Calculated properties

DFT-PBEsol run on rhombohedral Ge3Hf3N8 (#146) finished: mass density = 7.706 g/cm3, ⟨dNN⟩ = 1.902 angstrom, cell length a = 10.01 angstrom, cell parameter along the c axis = 6.442 angstrom, avg. NN distance at the Hf site (4 neighbors) = 2.029 angstrom
DFT-PBE run on Bi4Ti3O12 (I4/mmm), started as Fmmm finished: mass density = 7.927 g/cm3, ⟨dNN⟩ = 2.054 angstrom, cell length a = 3.840 angstrom, cell parameter along the c axis = 33.28 angstrom, minimum distance from Bi to any other atom = 2.312 angstrom; vs experiment: density 7.96 g/cm³ (tetragonal), a = 3.866 Å (Aurivillius, I4/mmm)
DFT-PBE run on orthorhombic MnNiH4 (#65) finished: mass density = 4.724 g/cm3, ⟨dNN⟩ = 1.677 angstrom, cell length a = 5.562 angstrom, cell length b = 5.581 angstrom, cell parameter along the c axis = 2.665 angstrom, avg. NN distance at the H site (3 neighbors) = 1.710 angstrom
DFT-PBEsol run on SrCaZr2O6 (P4/mmm) finished: mass density = 4.843 g/cm3, ⟨dNN⟩ = 2.227 angstrom, cell length a = 5.818 angstrom, cell parameter along the c axis = 4.114 angstrom, avg. NN distance at the Zr site (6 neighbors) = 2.057 angstrom
PBE+D3(BJ) run on rhombohedral ScSbSeTe2 (#160) finished: mass density = 5.998 g/cm3, ⟨dNN⟩ = 2.861 angstrom, cell length a = 4.056 angstrom, cell parameter along the c axis = 29.20 angstrom, avg. NN distance at the Sc site (6 neighbors) = 2.829 angstrom
rVV10 run on tetragonal Cd3NiO4 (#107) finished: mass density = 7.390 g/cm3, ⟨dNN⟩ = 2.061 angstrom, cell length a = 5.711 angstrom, cell parameter along the c axis = 6.338 angstrom, avg. NN distance at the Ni site (4 neighbors) = 1.878 angstrom
DFT-PBEsol run on hexagonal Ti2SC (#194) finished: mass density = 4.788 g/cm3, ⟨dNN⟩ = 2.226 angstrom, cell length a = 3.169 angstrom, cell parameter along the c axis = 11.15 angstrom, avg. NN distance at the Ti site (3 neighbors) = 2.141 angstrom; vs experiment: density 4.644 g/cm³ (Ti4C2S2 type, 298 K, theoretical density), a = 3.21, c = 11.22 Å (MAX phase)
DFT-PBEsol run on orthorhombic Ga2PN (#46), C2-ordered finished: mass density = 4.944 g/cm3, ⟨dNN⟩ = 2.072 angstrom, cell length a = 7.010 angstrom, cell length b = 7.066 angstrom, cell parameter along the c axis = 10.01 angstrom
r²SCAN+rVV10 run on rhombohedral SnBiSbS4 (#160) finished: mass density = 5.516 g/cm3, ⟨dNN⟩ = 2.625 angstrom, cell length a = 3.623 angstrom, cell parameter along the c axis = 45.89 angstrom, avg. NN distance at the S site (6 neighbors) = 3.092 angstrom
DFT-PBEsol run on rhombohedral ScBi2GaO6 (#148) finished: mass density = 8.240 g/cm3, ⟨dNN⟩ = 2.083 angstrom, cell length a = 5.685 angstrom, cell parameter along the c axis = 13.58 angstrom, avg. NN distance at the Ga site (6 neighbors) = 1.993 angstrom
DFT-PBEsol run on stannite Cu2HgSnSe4 (#121) finished: mass density = 6.521 g/cm3, ⟨dNN⟩ = 2.455 angstrom, cell length a = 5.829 angstrom, cell parameter along the c axis = 11.43 angstrom, avg. NN distance at the Hg site (4 neighbors) = 2.668 angstrom; vs experiment: density 6.47 g/cm³ (tetragonal), a = 5.829 Å (powder X-ray diffraction)
DFT-PBEsol run on cubic Sr2TiBiO6 (#225) finished: mass density = 6.329 g/cm3, ⟨dNN⟩ = 2.156 angstrom, cell length a = 8.214 angstrom, avg. NN distance at the Ti site (6 neighbors) = 1.939 angstrom